Calculated properties

Compound	Space group	expt.	Functional	Result
GdCo2RuB2	No. 65	-	r2SCAN	formation energy -0.4 eV per atom
SrZnSn	P63/mmc	-	PBE	volume per atom 29 Å3/atom
alpha-CaF2	-	smallest direct gap 11.7 eV (fluorite, single crystal, Γ15-Γ1 interband transition, above exciton peak, reflection spectra)	r2SCAN+rVV10	calculated min. direct gap 8.23 eV
MoCoP	No. 189	-	r2SCAN	shear modulus G 141 GPa; Young's modulus E 361 GPa
La2O(CN2)2	C2/c	-	r2SCAN	mass density 4.96 g/cm3; cohesion energy 6.48 eV per atom
Ag2V4O11	C2/m	-	PBE	volume per atom 18 Å3/atom
Y3Au7In2	No. 71	-	r2SCAN	net magnetic moment μ 0.0 μB per atom
MnSn4Te5	No. 31	-	r2SCAN	maximum local moment m_max 4.27 μ_B; μ_0M 0.00 T; FM stabilisation energy against the most favourable competing order -298 meV per magnetic atom
SrBiF5	P63/mmc	-	PBE	formation energy -3.0 eV per atom
MnFe2O4	No. 10	MnFe2O4 (Fd-3m): volume 10.96 Å³/atom (diffraction)	r2SCAN+U	volume per atom 11 Å3/atom
CaFe11O16	No. 115	-	HSE06	net magnetic moment μ 0.8 μB per atom
Ba3Cr2O8	R-3m	-	HSE06	calculated energy gap 2.0 eV
beta-Ag3SI	-	volume 23.39 Å³/atom (diffraction)	r2SCAN+rVV10	volume per atom 24 Å3/atom
CaHg2	No. 227	-	PBE	volume per atom 26 Å3/atom
Au4In3Sn2	No. 194	-	r2SCAN	mass density 10.98 g/cm3; energy above the convex hull of competing phases -3 meV atom⁻¹; cohesion energy 3.27 eV per atom; N(E_F) 0.30 per eV per atom
ordered Zr0.5Ti0.5O2	No. 13	Zr0.5Ti0.5O2 (alloy, Pbcn): band gap 3.65 eV (diffuse reflectance at room temperature); Zr0.5Ti0.5O2 (orthorhombic, Pbcn): density 5.15 g/cm³ (theoretical density from unit cell)	HSE06	calculated min. direct gap 5.15 eV; mass density 5.35 g/cm3; energy above the convex hull of competing phases 20 meV atom⁻¹